Calculated properties

## HfZrTiSe6 (P3m1, trigonal)
MACE-MPA-0 (machine-learned potential) results
E_f: -1.0 eV atom⁻¹

## SnP2 (P21/m, monoclinic)
PBE+D3(BJ) results
E_f: 0.1 eV atom⁻¹

## ordered Mg0.5Zn0.5SnO2 (P4mm, tetragonal)
r²SCAN+rVV10 results
E_f: -1.7 eV atom⁻¹

## Mo2S3Se (Cm)
LDA results
E_f: -1.0 eV atom⁻¹

## Ba4Fe2O7 (P21/c, monoclinic)
PBE+U results
E_f: -2.5 eV atom⁻¹

## AgHgI2 (P3m1, trigonal)
r2SCAN results
E_f: -0.2 eV atom⁻¹

## Fe2Pt3Co3 (P4mm, tetragonal)
PBEsol results
E_f: -0.1 eV atom⁻¹

## VW3S7Se (P3m1, trigonal)
rev-vdW-DF2 results
E_f: -0.9 eV atom⁻¹

## PtNi3 (Pmmm, orthorhombic)
SevenNet-0 (machine-learned potential) results
E_f: 0.0 eV atom⁻¹

## HfZrN2 (P4/mmm)
PET-OMat-S (machine-learned potential) results
E_f: -1.8 eV atom⁻¹

## In2Hf2O7 (C2/m, monoclinic)
PBEsol results
E_f: -2.6 eV atom⁻¹

## ordered Sn0.1875Si0.3125Ge0.5 (Cm, monoclinic), Cm order with 54% unlike pairs
PET-OMat-S (machine-learned potential) results
E_f: 0.1 eV atom⁻¹

## B1 carborundum
WC results
E_f: 0.4 eV atom⁻¹
expt.: SiC (phase not stated): formation enthalpy = -15 kcal/mol (298 K)

## cubic barium metastannate, started as Amm2
PBE results
remark: doubtful: it includes the strain energy of another functional's geometry
E_f: -2.1 eV atom⁻¹

## sodium metaniobate (NaNbO3) (Amm2, orthorhombic)
MACE-MPA-0 (machine-learned potential) results
E_f: -2.6 eV atom⁻¹
expt.: NaNbO3 (rhombic, Pbcm): formation enthalpy = -1325 kJ/mol, or -2.747 eV/atom (298 K)

## HfSi3C2Ge2 (Cmm2)
r2SCAN results
E_f: 0.1 eV atom⁻¹

## Sn2GeSTe2 (P3m1)
PBEsol results
E_f: -0.3 eV atom⁻¹

## Ga2B2N3P (P3m1, trigonal)
PET-OMat-S (machine-learned potential) results
remark: doubtful: it includes the strain energy of another functional's geometry
E_f: -0.1 eV atom⁻¹

## dimagnesium silicate (Mg2SiO4) (P-3m1, trigonal)
RPBE results
remark: doubtful: it includes the strain energy of another functional's geometry
E_f: -2.3 eV atom⁻¹
expt.: Mg2SiO4 (orthorhombic, Pnma): formation enthalpy = -2172 kJ/mol (298 K)

## PbZnS2 (R-3m, rhombohedral)
AM05 results
E_f: -0.5 eV atom⁻¹

## HfSi2C3 (I-4m2, tetragonal)
PBEsol results
E_f: -0.1 eV atom⁻¹

## InPb2NbO6 (P4/mmm, tetragonal)
r2SCAN results
E_f: -2.0 eV atom⁻¹

## Fe9PtPd2 (P4/mmm)
MACE-MPA-0 (machine-learned potential) results
E_f: 0.0 eV atom⁻¹

## β-trisilicon tetranitride, started as P63/m
PBE results
remark: doubtful
E_f: -1.1 eV atom⁻¹
expt.: formation enthalpy = -828 kJ/mol (powder, 298.15 K, fluorine combustion calorimetry)